First-principles data

| Crystal | Symmetry | Case | Functional | Remark | Result | experiment |
|---|---|---|---|---|---|---|
| Pb2ZrTiO6 | Pmm2, No. 25 | -2.4% biaxial strain in the (010) plane | DFT-PBE | - | strain energy Es 8.468 meV per atom; half-trace of the in-plane stress tensor (compression negative) -4.024 GPa | - |
| MgSiO3 | R3c, No. 161 | -0.8% uniaxial strain along [1-100] | HSE06@PBE | - | computed electronic band gap 7.5 eV | unstrained MgSiO3 (enstatite, Pbca): band gap 8.8 eV (300 K, normal-incidence specular reflectance) |
| Al4TiC4 | P-3m1, No. 164 | - | SevenNet-l3i5 (machine-learned potential) | - | softest optical mode frequency at q = 0 (negative if unstable) 78.18 cm⁻¹ | - |
| W2MoO9 | Cmmm, No. 65 | +2.25% shear strain between [001] and [100] | DFT-PBEsol | doubtful: the gap is so narrow that the bands may be inverted | harmonic mean of the directional hole effective masses 1.862 mₑ | - |
| Ga2AlSbAs2 | Pm, No. 6 | - | DFT-PBE | - | volume 26 Å³ per atom | - |
| ScBi2AlO6 | R3, No. 146 | - | LAK | doubtful: it includes the strain energy of another functional's geometry | formation energy from the elements -2.5 eV atom⁻¹ | - |
| MgZnO2 | P3m1, No. 156 | +2% biaxial strain in the (0001) plane | DFT-PBEsol | - | computed minimum direct band gap 1.403 eV | MgZnO2 (alloy, P63mc): band gap 4.5 eV (film) |
| LuNi4P2 | P42/mnm, No. 136 | - | SCAN | doubtful: it includes the strain energy of another functional's geometry | formation energy from the elements -0.9 eV atom⁻¹ | - |
| Ru2Nb3C2N3 | Amm2, No. 38 | - | DFT-PBE | - | density of states N(E) averaged over approximately EF ± 0.2 eV 0.434 states/eV per atom | - |
| MoReS2Se2 | P3m1, No. 156 | - | DFT (LDA) | - | density of states N(E) averaged over approximately EF ± 0.2 eV 0.449 states/eV per atom | - |
| rocksalt PbSe | Fm-3m, No. 225 | - | GFN1-xTB (tight binding) | - | volume 26 Å³ per atom | volume 28.71 Å³/atom (diffraction) |
| HfNb2N3 | P2/m | at 5 GPa | DFT-r2SCAN | - | density of states N(E) averaged over approximately EF ± 0.4 eV 0.384 states/eV per atom | - |
| ZnSiN2 | R-3m, No. 166 | - | DFT-PBEsol | - | harmonic mean of the directional hole effective masses 0.666 mₑ | - |
| SnSi2Ge3 | P3m1 | at 2 GPa | PET-MAD-S 1.6 (machine-learned potential) | - | volume 23 Å³ per atom | - |
| Ta4Si3Ge | Pmmm, No. 47 | - | TPSS | - | computed electronic band gap 0.0 eV | - |
| InGa3Se4 | P3m1, No. 156 | - | PBE+D3(BJ) | - | computed electronic band gap 0.6 eV | - |